{"compound": "CaTiO3", "space_group": "R-3c", "expt.": "CaTiO3 (β): formation enthalpy = -1660.6 kJ/mol (298 K)", "method": "r²SCAN", "ΔE_f [eV atom⁻¹]": -3.4}
{"compound": "tetragonal Tl2CoPdF6", "space_group": "P4/mmm", "method": "r2SCAN+U fit to orders", "width of the magnon spectrum from mapping the energies of magnetic orders onto a spin model [meV]": 414, "spin-wave velocity (total-energy mapping) [km s⁻¹]": 25.7}
{"compound": "tetragonal Ba3Yb2O5Cl2", "space_group": "I4/mmm", "method": "r2SCAN+rVV10", "ΔE_f [eV atom⁻¹]": -3.3}
{"compound": "Os3Al2Ge3", "space_group": "P-4n2", "method": "HSE", "calculated smallest direct band-gap energy E_g,dir [eV]": 1.57}
{"compound": "HfMnSb2", "space_group": "P-3m1", "system": "transition: Curie", "method": "PBE linear response, mean field", "linear-response mean-field estimate of the Curie point [K]": 385}
{"compound": "AgFeCl6", "space_group": "P21/m", "method": "r2SCAN+U+rVV10", "ΔE_f [eV atom⁻¹]": -0.6}
{"compound": "LiSi2B", "space_group": "P212121", "system": "no spin", "method": "r²SCAN", "volume per atom [Å³ per atom]": 13}
{"compound": "LaP5", "space_group": "P21/m", "system": "start: r²SCAN", "method": "G0W0@r2SCAN", "minimum direct band gap E_g (G0W0 on r2SCAN) [eV]": 1.34, "E_g,dir − E_g (G0W0 on r2SCAN) [eV]": 0.92}
{"compound": "tetragonal BaCa2Sb2", "space_group": "I4/mmm", "method": "r2SCAN+rVV10", "calculated band-gap energy [eV]": 0.4}
{"compound": "tetragonal ZnAl2SnN4", "space_group": "I-4", "method": "r²SCAN", "electronic part of the relative permittivity at the r²SCAN level": 5.25}
{"compound": "NiAs-type CuSn", "space_group": "P63/mmc", "method": "rev-vdW-DF2", "net spin moment [Bohr magnetons per atom]": 0.0}
{"compound": "orthorhombic KCu2NbS4", "space_group": "Ama2", "method": "GGA-PBE", "net spin moment [Bohr magnetons per atom]": 0.0}
{"compound": "Zr2Mn2BeSn", "space_group": "Cmcm", "method": "r²SCAN", "volume per atom [Å³ per atom]": 17}
{"compound": "cubic Cu4VPCl6", "space_group": "F-43m", "method": "r2SCAN+U", "crystallographic density D_x [g cm⁻³]": 3.26, "energy above the convex hull of competing phases [meV atom⁻¹]": 104, "total DOS at the Fermi energy [per eV per atom]": 0.25}
{"compound": "cubic Cs2SbIBr6", "space_group": "Fm-3m", "method": "HSEsol", "volume per atom [Å³ per atom]": 41}
{"compound": "triclinic Na2(OH)I", "space_group": "P-1", "method": "GGA-PBE", "net spin moment [Bohr magnetons per atom]": 0.0}
{"compound": "SrAlBO4", "space_group": "P21/c", "method": "r²SCAN", "crystallographic density D_x [g cm⁻³]": 3.92, "atomisation energy per atom [eV atom⁻¹]": 6.36}
{"compound": "rocksalt lutetium bismuthide", "method": "GGA-PBE", "ΔE_f [eV atom⁻¹]": -0.7}
{"compound": "orthorhombic SrCaPb", "space_group": "Pnma", "system": "start: r²SCAN", "method": "GW (G0W0@r2SCAN)", "calculated band-gap energy [eV]": 0.8}
{"compound": "Sr3MgPbSn", "space_group": "Pmc21", "method": "HSE", "calculated smallest direct band-gap energy E_g,dir [eV]": 0.20, "energy above the convex hull of competing phases [meV atom⁻¹]": 29}
{"compound": "hexagonal ordered W0.5Mo0.5C", "space_group": "P-6m2", "method": "r²SCAN", "ΔE_f [eV atom⁻¹]": -0.2}
{"compound": "CaAlSi", "space_group": "P-6m2", "method": "r²SCAN", "crystallographic density D_x [g cm⁻³]": 2.36, "energy above the convex hull of competing phases [meV atom⁻¹]": 5, "atomisation energy per atom [eV atom⁻¹]": 3.89, "total DOS at the Fermi energy [per eV per atom]": 0.36}
{"compound": "orthorhombic MgS2", "space_group": "Pnnm", "method": "r²SCAN", "crystallographic density D_x [g cm⁻³]": 2.52, "atomisation energy per atom [eV atom⁻¹]": 3.61}
{"compound": "MgSc2S4", "space_group": "Fd-3m", "expt.": "volume = 21.43 Å³/atom (diffraction)", "method": "r²SCAN", "volume per atom [Å³ per atom]": 22}